Calculated properties

[HSE06@PBE] FeSi-type RuSi (space group P213): calculated smallest direct gap = 0.460 eV [experiment: band gap 0.26 eV (electrical transport)]